| Formula | Space group | Functional | Volume per atom [Å³/atom] | expt. |
|---|---|---|---|---|
| TaCo3 | P63/mmc | r2SCAN meta-GGA | 11.7 | TaCo3 (Pm-3m): volume 12.36 Å³/atom (diffraction) |